Computed values

## NW (space group P63/mmc, #194)
DFT (PBE) results
remark: doubtful: it includes the strain energy of another functional's geometry
E_f: -0.2 eV/atom
experiment: NW (δ, WC-type, P-6m2): formation enthalpy -24.5 kJ/mol (298 K)

## AsCa2Cl (space group P3m1, #156), +3% biaxial strain in the (0001) plane
DFT (PBEsol) results
unit cell dimension a: 4.442 angstrom
unit-cell parameter c: 7.077 angstrom
mass per unit volume: 2.616 g cm⁻³
mean nearest-neighbour (NN) spacing: 2.827 angstrom
shortest As–neighbor distance in the first coordination shell: 2.864 angstrom
longest As–neighbour distance in the first coordination sphere: 2.987 angstrom

## WZ AsGa
DFT (PBE) results
V/N: 24 Å³ per atom
experiment: AsGa (F-43m): volume 22.59 Å³/atom (diffraction)

## B-type Sc2O3 (space group C2/m), +1.5% uniaxial strain along [001]
DFT (PBEsol) results
calculated Eg^dir: 3.727 eV
experiment: unstrained Sc2O3 (Ia-3): band gap 5.7 eV

## CSiTaV (space group R3m, #160)
PET-OMAD-S (machine-learned potential) results
remark: without LO-TO splitting
highest Γ-point phonon frequency: 699 1/cm

## PbS (space group P63/mmc, #194), started as wurtzite
rev-vdW-DF2 results
relative energy (rocksalt phase = 0): 145.9 meV/atom

## AlN2Sc (space group P3m1, #156)
DFT (PBE) results
static dielectric constant: 12

## Ba2O6RuZr (space group P4/mmm, #123)
SevenNet-0 (machine-learned potential) results
remark: without LO-TO splitting
highest Γ-point phonon frequency: 621 1/cm

## Mo5N6W (space group C2/m, #12), -1% uniaxial strain along [010]
DFT (PBEsol) results
D(E) averaged from about 0.4 eV below to about 0.4 eV above EF: 0.460 states/eV per atom
E_strain: 1.546 meV/atom
applied uniaxial stress (σ > 0 for tension): -5.062 GPa

## Pb2STe (space group R-3m, #166)
MACE-MPA-0 (machine-learned potential) results
V/N: 31 Å³ per atom

## RhW (space group P4/mmm, #123)
PET-MAD-S 1.6 (machine-learned potential) results
E_f: -0.1 eV/atom

## perovskite CdO3Sn
DFT (PBE) results
E_f: -1.3 eV/atom

## Hf4S7Se (space group R3m)
HSEsol results
calculated Eg^dir: 1.221 eV

## InVO2S2 (space group Cmmm)
PET-MAD-S 1.6 (machine-learned potential) results
remark: without LO-TO splitting
highest Γ-point phonon frequency: 649 1/cm

## cubic perovskite F3MnTl, +1.5% uniaxial strain along [001]
PET-OMat-S (machine-learned potential) results
E_strain: 0.831 meV/atom
applied uniaxial stress (σ > 0 for tension): 1.081 GPa

## LiPtSi (space group F-43m, #216), +2% biaxial strain in the (001) plane
AM05 results
remark: without LO-TO splitting
highest Γ-point phonon frequency: 453 1/cm

## La3ScC (space group Pm-3m)
DFT (PBEsol) results
D(E) averaged from about 0.2 eV below to about 0.2 eV above EF: 1.608 states/eV per atom

## VRu2TaO8 (space group Cmm2)
LAK results
remark: doubtful: it includes the strain energy of another functional's geometry
E_f: -2.2 eV/atom

## Tl2TeCl6 (space group Fm-3m)
DFT-LDA results
V/N: 26 Å³ per atom
experiment: volume 28.68 Å³/atom (diffraction)

## zinc-blende FeN, +1% biaxial strain in the (001) plane
PET-OMat-S (machine-learned potential) results
E_strain: 0.780 meV/atom
average of the two in-plane principal stresses (tension taken as positive): 1.619 GPa

## MnO6Sr2Ti (space group P4/mmm, #123), at 4 GPa
PBE+U results
remark: not the ground state; doubtful
D(E) averaged from about 0.2 eV below to about 0.2 eV above EF: 0.075 states/eV per atom
spin polarisation near the Fermi level: -8.19 %

## GaIn5P6 (space group P-4m2, #115), +2% uniaxial strain along [001]
DFT (PBEsol) results
mean transverse strain ε_trans: -0.675 %

## Co2FeMnNi4 (space group Pmm2, #25), +3% shear strain between [010] and [001]
DFT (PBEsol) results
mean nearest-neighbour (NN) spacing: 2.423 angstrom
shortest Mn–neighbor distance in the first coordination shell: 2.435 angstrom
longest Mn–neighbour distance in the first coordination sphere: 2.532 angstrom

## CaO6Sn2Sr (space group Imm2, #44)
SevenNet-l3i5 (machine-learned potential) results
V/N: 13 Å³ per atom

## Sc2Ge2Te5 (space group P-3m1), -1.2% uniaxial strain along [11-20]
rev-vdW-DF2 results
unit cell dimension a: 4.165 angstrom
unit-cell parameter c: 17.11 angstrom
mass per unit volume: 5.683 g cm⁻³
mean nearest-neighbour (NN) spacing: 2.910 angstrom
shortest Te–neighbor distance in the first coordination shell: 2.838 angstrom
longest Te–neighbour distance in the first coordination sphere: 3.071 angstrom

## NiPdSi2 (space group P21/m, #11)
DFT (PBEsol) results
E_f: -0.6 eV/atom

## trigonal Se (space group P3221), +2.25% shear strain between [1-100] and [0001]
HSE06 hybrid DFT results
calculated energy gap: 1.0 eV
experiment: unstrained Se (P3121): band gap 1.86 eV

## O4SiSn (space group P2, #3), -1.5% uniaxial strain along [100]
DFT (PBEsol) results
unit cell dimension a: 5.653 angstrom
b-axis length: 5.321 angstrom
unit-cell parameter c: 8.434 angstrom
mass per unit volume: 4.182 g cm⁻³
mean nearest-neighbour (NN) spacing: 1.718 angstrom
shortest Si–neighbor distance in the first coordination shell: 1.625 angstrom

## Nb3P5Ta2 (space group C2/m, #12)
DFT (PBEsol) results
V/N: 16 Å³ per atom

## Al2GaN4Sc (space group P3m1, #156), -0.75% biaxial strain in the (0001) plane
PET-MAD-S 1.6 (machine-learned potential) results
E_strain: 1.545 meV/atom
average of the two in-plane principal stresses (tension taken as positive): -2.878 GPa

## Be2Cd3S5 (space group R3m, #160)
PBE+SOC results
hole effective mass mh* harmonically averaged over directions: 0.516 m0

## O4TaV (space group P-4m2, #115), at 4.5 GPa
DFT (PBEsol) results
largest atomic spin magnetic moment: 1.830 μB